DFT results

Formula; Symmetry; Case; experimental value; Theory; Result
rhombohedral InAlO3; R32, no. 155; Pb_In, 1 out of 8; -; PBEsol; "lattice constant a 5.227 Å; lattice constant c 13.63 Å; mean distance from the doped site to its 6 nearest neighbours 2.326 Å; change in volume per atom 1.500 %"
MAX-phase Ti2CGe; -; Zr_Ti, 1 out of 16; -; PBE; "lattice constant a 3.106 Å; lattice constant c 13.06 Å; mean distance from the doped site to its 3 nearest neighbours 2.245 Å; change in volume per atom 1.583 %"
monoclinic GaAl2As3; Cm, no. 8; In_Al, 1 out of 10; -; r2SCAN; "lattice constant a 6.981 Å; lattice constant b 12.10 Å; lattice constant c 4.031 Å; mean distance from the doped site to its 4 nearest neighbours 2.607 Å; change in volume per atom 1.415 %"
tetragonal InSn; P4/mmm, no. 123; -; -; PBE; "lattice constant a 3.195 Å; lattice constant c 5.476 Å; density 6.938 g/cm³; mean distance to the nearest neighbour 3.195 Å; shortest distance between two atoms 3.195 Å"
MgCdZn4O6; Pmm2; Ga substituting for Zn (site 2 of 2), 1 in 8; -; PBEsol; "lattice constant a 3.270 Å; lattice constant b 9.914 Å; lattice constant c 4.647 Å; mean distance from the doped site to its 4 nearest neighbours 1.886 Å; change in volume per atom 0.591 %"
orthorhombic FeCo2NiB2; Fmm2, no. 42; -; -; PBEsol; "lattice constant a 4.161 Å; lattice constant b 7.056 Å; lattice constant c 6.957 Å; density 8.261 g/cm³; mean distance to the nearest neighbour 2.103 Å; shortest distance between two atoms 2.080 Å"
Cu2ZnSnS4; I-42m; -; a = 5.427, c = 10.848 Å (kesterite, powder, X-ray diffraction); r2SCAN; "lattice constant a 5.406 Å; lattice constant c 10.84 Å"
MgCd3Te4; R3m; As substituting for Te (site 1 of 4), 6.25% As; -; PBEsol; "lattice constant a 4.547 Å; lattice constant c 44.83 Å; mean distance from the doped site to its 4 nearest neighbours 2.590 Å; change in volume per atom -1.510 %"
WMo2S6; Cm; Bi substituting for Mo (site 2 of 2), 1 in 6; -; PBE+D3(BJ); "lattice constant a 12.01 Å; lattice constant b 3.254 Å; lattice constant c 9.566 Å; mean distance from the doped site to its 6 nearest neighbours 2.661 Å; change in volume per atom 5.054 %"
CuAu-I ordered InGaAs2; -; Mg_In, 1 out of 8; -; PBEsol; "lattice constant a 4.136 Å; lattice constant c 5.923 Å; mean distance from the doped site to its 4 nearest neighbours 2.566 Å; change in volume per atom -0.602 %"
TiO (titanium monoxide); -; slab model of the (10-11) surface, thickness: approx. 7 Å; -; PBEsol; "lattice constant a 4.956 Å; lattice constant b 10.29 Å; mean distance to the nearest neighbour 1.956 Å; height between the outermost atoms 6.402 Å"
tetragonal Na2Mn2AsSb; P4mm, no. 99; -; -; PBEsol; "lattice constant a 4.171 Å; lattice constant c 7.249 Å"
AlTaO4; C2/m; -; a = 12.135, b = 3.776, c = 6.449 Å (database entry for the structure in Z. Anorg. Allg. Chem. 596, on the paper's own axes); PBEsol; "lattice constant a 12.15 Å; lattice constant b 3.782 Å; lattice constant c 6.454 Å"
orthorhombic SnGe; Pmma, no. 51; -; -; PBEsol; "lattice constant a 4.295 Å; lattice constant b 4.330 Å; lattice constant c 6.156 Å; density 5.552 g/cm³; mean distance to the nearest neighbour 2.590 Å; shortest distance between two atoms other than H 2.534 Å"
MgCrO4; I41/amd; -; -; r2SCAN; "lattice constant a 6.637 Å; lattice constant c 6.130 Å; density 3.451 g/cm³; mean distance to the nearest neighbour 1.724 Å; shortest distance between two atoms 1.654 Å"
Ti2CrN3; P-3m1; -; -; PBEsol; "lattice constant a 2.970 Å; lattice constant c 7.058 Å"